First-principles data

We ran PBEsol on Mg2PdO4 (space group Cmmm) and found that its average volume per atom is 11 Å³ per atom.
We ran Stillinger-Weber (force field) on Cd5S4Te (space group I-4) and found that its average volume per atom is 26 Å³ per atom.
When ZnHfN2 (space group R-3m) is calculated with PBEsol, the average volume per atom is 11 Å³ per atom.
When VCu3 (space group Fm-3m) is calculated with SevenNet-l3i5 (machine-learned potential), the average volume per atom is 12 Å³ per atom.
We ran PBEsol on WMoSi2 (space group P21/m) and found that its average volume per atom is 14 Å³ per atom.
When SrMgAl4 (space group P6/mmm) (+1% uniaxial strain along [11-20]) is calculated with PET-MAD-S 1.6 (machine-learned potential), the average volume per atom is 22 Å³ per atom.
We ran PBEsol on Sr2Pd (space group I4/mmm) and found that its average volume per atom is 33 Å³ per atom.
We ran optPBE-vdW on HfZr2N (space group Immm) and found that its average volume per atom is 18 Å³ per atom.
We ran r2SCAN on KAlSbH (space group R3m) and found that its average volume per atom is 26 Å³ per atom.
We ran PBEsol on Pb2Ge3 (space group C2/m) and found that its average volume per atom is 30 Å³ per atom.
When hexagonal Al4SiC4 (+2.25% strain applied along the [11-20] axis) is calculated with r2SCAN+D3(BJ)-ATM, the average volume per atom is 11 Å³ per atom. When unstrained Al4SiC4 (P63mc) is measured, the volume is 11.20 Å³/atom (298 K, diffraction).
When WIrGe (space group F-43m) is calculated with vdW-DF3-opt2, the average volume per atom is 17 Å³ per atom.
When Pd4Si3Ge (space group Pm) is calculated with HSE06, the average volume per atom is 15 Å³ per atom.
We ran PBEsol on γ′-TiNi3 and found that its average volume per atom is 11 Å³ per atom. In the lab, TiNi3 (P63/mmc) shows a volume of 11.67 Å³/atom (diffraction).
When ScTaIr2 (space group Cmmm) is calculated with PBEsol, the average volume per atom is 16 Å³ per atom.
When Ca2Au3 (space group P-3m1) is calculated with WC, the average volume per atom is 24 Å³ per atom.
We ran r2SCAN on Li3Zr3Pd2PtGa3 (space group Imm2) and found that its average volume per atom is 16 Å³ per atom.
We ran r2SCAN on Sc4PAsBi2 (space group P2/m) (at p = 1.5 GPa) and found that its average volume per atom is 23 Å³ per atom.
When CaPb4Se2S3 (space group C2/m) is calculated with PET-OMat-S (machine-learned potential), the average volume per atom is 28 Å³ per atom.
When Sc2RhNi (space group P4/mmm) is calculated with r2SCAN, the average volume per atom is 16 Å³ per atom.
When Cd5MgSe4Te2 (space group P3m1) is calculated with r2SCAN+rVV10, the average volume per atom is 30 Å³ per atom.
We ran LAK on L10 NiFe (space group P4/mmm) and found that its average volume per atom is 12 Å³ per atom. As measured, NiFe (P4/mmm) has a volume of 11.49 Å³/atom (diffraction).
When Tl2SCl6 (space group Fm-3m) is calculated with PBEsol, the average volume per atom is 25 Å³ per atom.
We ran PET-MAD-S 1.6 (machine-learned potential) on Li2O (space group Fm-3m) (-0.5% strain applied along the [001] axis) and found that its average volume per atom is 8 Å³ per atom. Measurements on unstrained Li2O (Fm-3m) find a volume of 8.19 Å³/atom (diffraction).
When BAl4As4Sb (space group Imm2) is calculated with PET-OMAD-S (machine-learned potential), the average volume per atom is 22 Å³ per atom.
When beta-TaNO (space group P21/c) (under biaxial strain of +1% in the (001) plane) is calculated with PBEsol, the average volume per atom is 11 Å³ per atom. In the lab, unstrained TaNO (P21/c) shows a volume of 10.66 Å³/atom (diffraction).
When NbRu5Si4 (space group P4/mmm) is calculated with optB88-vdW, the average volume per atom is 13 Å³ per atom.
We ran PBEsol on TiNb2Al9 (space group Fmmm) (at p = 5 GPa) and found that its average volume per atom is 15 Å³ per atom.
When AlB2N3 (space group Cm) (at p = 2.5 GPa) is calculated with r2SCAN+rVV10, the average volume per atom is 8 Å³ per atom.
We ran PBEsol on Ag2HgGeTe4 (space group I-42m) (+1.5% biaxial strain in the (100) plane) and found that its average volume per atom is 32 Å³ per atom.
When ScPb (space group Cmcm) is calculated with PBEsol, the average volume per atom is 24 Å³ per atom.
When CsRbAs2H2 (space group Cm) is calculated with LDA, the average volume per atom is 24 Å³ per atom.